Computed values

Formula & Space group & System & Functional & Remark & Result & measured \\
\hline
Na3NbS2Se2 & Fmm2 & Bi substituting for Se, 1 in 8 & DD-RSH-CAM & doubtful & calculated widest gap in the density of states around EF 1.179 eV & - \\
orthorhombic In4Al4As3Sb5 & Fmm2, no. 42 & - & r²SCAN & - & calculated widest gap in the density of states around EF 0.674 eV; calculated electronic gap between occupied and empty levels 0.674 eV & - \\
hexagonal digallium trisulfide & - & - & optB86b-vdW & - & calculated widest gap in the density of states around EF 1.755 eV; calculated electronic gap between occupied and empty levels 1.755 eV & Ga2S3 (Cc): band gap = 3.4 eV \\
Ruddlesden–Popper Sr3Ti2O7 & - & phosphorus replacing titanium (P(Ti)), 1/8 substitution & B1WC & - & calculated widest gap in the density of states around EF 3.106 eV; calculated electronic gap between occupied and empty levels 0.000 eV & undoped Sr3Ti2O7 (layered perovskite, I4/mmm): band gap = 3.2 eV \\
monoclinic MgGeNb2O8 & Cm, no. 8 & neutral oxygen vacancy (V(O)) (site 4 of 8), supercell size: 36 atoms & HSE & - & calculated widest gap in the density of states around EF 3.136 eV; calculated electronic gap between occupied and empty levels 1.637 eV & - \\
Na2PbCdCl6 & R3 & Ag substituting for Na (site 1 of 2), 1 in 8 & r²SCAN & - & calculated widest gap in the density of states around EF 3.520 eV; calculated electronic gap between occupied and empty levels 3.520 eV & - \\
tetragonal ordered Cs1.5K0.5S & P-4m2, no. 115 & selenium replacing sulfur (Se(S)), 1/8 substitution & HSE & - & calculated widest gap in the density of states around EF 2.723 eV; calculated electronic gap between occupied and empty levels 2.723 eV & - \\
SrSn4Se5 & C2/m & P substituting for Se (site 2 of 3), 1 in 15 & HSE & doubtful: the cells may differ in a second way, such as a distortion that only some of them made, so their differences needn't come from the stated change & calculated widest gap in the density of states around EF 0.468 eV & - \\
trigonal Sc2In3AlN6 & P31m, no. 157 & silicon replacing nitrogen (Si(N)) (next to 3 In and 1 Sc), 1/18 substitution & HSE & - & calculated widest gap in the density of states around EF 0.732 eV; calculated electronic gap between occupied and empty levels 0.000 eV; net μ_spin per cell 1 μB; highest spin moment of any atom 0.187 μB & - \\
wolframite-type NiMoO4 & P2/c & Ta substituting for Ni, 1 in 4 & HSE & not the ground state; doubtful & calculated widest gap in the density of states around EF 1.277 eV; calculated electronic gap between occupied and empty levels 0.000 eV; net μ_spin per cell 3 μB; highest spin moment of any atom 1.682 μB & undoped NiMoO4 (P2/c): band gap = 1.7 eV (polycrystal, 295 K, optical reflectance edge) \\
Mo2RuSe4 & P-1 & W substituting for Mo (site 1 of 2), 1 in 8 & r²SCANh+SOC & - & calculated widest gap in the density of states around EF 0.948 eV; calculated electronic gap between occupied and empty levels 0.948 eV & undoped Mo2RuSe4 (Chevrel phase, R-3): band gap = 1.3 eV \\
monoclinic Sr2Zn2As3 & C2/m, no. 12 & - & HSE & - & calculated widest gap in the density of states around EF 0.658 eV; calculated electronic gap between occupied and empty levels 0.658 eV & - \\
NaAgC2N2 & R-3m & Cd substituting for Ag, 1 in 4 & LDA & doubtful & calculated widest gap in the density of states around EF 1.928 eV & - \\
tetragonal lead titanium oxide & - & - & HSE & - & calculated widest gap in the density of states around EF 2.982 eV; calculated electronic gap between occupied and empty levels 2.982 eV & - \\
triclinic Cs4FeO3 & P-1, no. 2 & neutral cesium vacancy (V(Cs)) (site 4 of 4), supercell size: 32 atoms & HSE & - & calculated widest gap in the density of states around EF 1.698 eV; calculated electronic gap between occupied and empty levels 1.698 eV; net μ_spin per cell 15 μB; highest spin moment of any atom 3.568 μB & - \\
tetragonal CaCu2GeS4 & I-42m, no. 121 & chlorine replacing sulfur (Cl(S)), 1/16 substitution & HSE & - & calculated widest gap in the density of states around EF 1.017 eV; calculated electronic gap between occupied and empty levels 0.859 eV; net μ_spin per cell 1 μB; highest spin moment of any atom 0.207 μB & - \\
zinc(II) bromide & - & neutral zinc antisite on the bromine site (Zn(Br)) in a sheet, supercell size: 36 atoms & HSE & - & calculated widest gap in the density of states around EF 1.828 eV; calculated electronic gap between occupied and empty levels 1.361 eV; net μ_spin per cell 1 μB; highest spin moment of any atom 0.138 μB & - \\
Ga5Al3P8 & Cm & - & r²SCAN+D3(BJ) & - & calculated widest gap in the density of states around EF 1.831 eV; calculated electronic gap between occupied and empty levels 1.831 eV & - \\
SrAg2GeS3Se & P1 & Te substituting for S (site 3 of 3), 1 in 12 & HSE & - & calculated widest gap in the density of states around EF 1.235 eV; calculated electronic gap between occupied and empty levels 1.235 eV & - \\
rhombohedral K3AuSe2 & R-3c, no. 167 & neutral interstitial selenium (Se(i)), supercell size: 24 atoms & optPBE-vdW & - & calculated widest gap in the density of states around EF 1.944 eV; calculated electronic gap between occupied and empty levels 1.944 eV & - \\
CaAl2O4 & P21/m & Sn substituting for Al (site 1 of 2), 1 in 8 & GGA-PBEsol & - & calculated widest gap in the density of states around EF 2.929 eV; calculated electronic gap between occupied and empty levels 0.000 eV & - \\
orthorhombic K3YB2O6 & Pnnm, no. 58 & - & HSE & - & calculated widest gap in the density of states around EF 4.790 eV; calculated electronic gap between occupied and empty levels 4.790 eV & - \\
pyrochlore lanthanum stannate & - & scandium replacing tin (Sc(Sn)), 1/8 substitution & r²SCAN+D3(BJ)-ATM & - & calculated widest gap in the density of states around EF 3.666 eV; calculated electronic gap between occupied and empty levels 0.000 eV & undoped La2Sn2O7 (cubic, Fd-3m): optical gap = 3.93 eV (hydrothermal powder, 13 nm crystallites, from absorption edge, UV-vis diffuse reflectance) \\
trigonal InGa3TeS3 & P3m1, no. 156 & zinc replacing gallium (Zn(Ga)) (site 1 of 3), 1/12 substitution & B3PW91 & doubtful: the k-mesh, or the interpolation on it, may be too coarse & calculated widest gap in the density of states around EF 1.302 eV; net μ_spin per cell 0.500 μB; highest spin moment of any atom 0.109 μB & - \\
trigonal KAg3CdC6N6 & P312, no. 149 & neutral nitrogen vacancy (V(N)), supercell size: 34 atoms & HSE & doubtful & calculated widest gap in the density of states around EF 1.631 eV & - \\
monoclinic RbScCr2O8 & C2/m, no. 12 & neutral interstitial lithium (Li(i)), supercell size: 36 atoms & r²SCAN & - & calculated widest gap in the density of states around EF 2.208 eV; calculated electronic gap between occupied and empty levels 0.476 eV & - \\
monoclinic Rb2PdHg2Cl8 & C2/m, no. 12 & neutral mercury vacancy (V(Hg)), supercell size: 26 atoms & HSE & - & calculated widest gap in the density of states around EF 2.314 eV; calculated electronic gap between occupied and empty levels 2.314 eV & - \\
orthorhombic NiGaAlO4 & Imma, no. 74 & - & DSH & not the ground state & calculated widest gap in the density of states around EF 5.169 eV; calculated electronic gap between occupied and empty levels 5.169 eV; highest spin moment of any atom 1.785 μB & - \\
tetragonal Cs2CuBrCl6 & I4/mmm, no. 139 & - & r²SCAN & - & calculated widest gap in the density of states around EF 1.390 eV; calculated electronic gap between occupied and empty levels 0.745 eV & - \\
Bi2AsS2 & C2/m & - & DD-r²SCANH & - & calculated widest gap in the density of states around EF 0.812 eV; calculated electronic gap between occupied and empty levels 0.812 eV & - \\
chalcopyrite-type zinc tin antimonide & - & bismuth replacing antimony (Bi(Sb)), 1/16 substitution & HSE & - & calculated widest gap in the density of states around EF 0.394 eV; calculated electronic gap between occupied and empty levels 0.394 eV & undoped ZnSnSb2 (chalcopyrite, I-42d): band gap = 0.4 eV \\
BeCd4Se5 & I-4 & P substituting for Se (next to 4 Cd), 1 in 15 & HSE & - & calculated widest gap in the density of states around EF 1.575 eV; calculated electronic gap between occupied and empty levels 0.000 eV; net μ_spin per cell 0.987 μB; highest spin moment of any atom 0.201 μB & - \\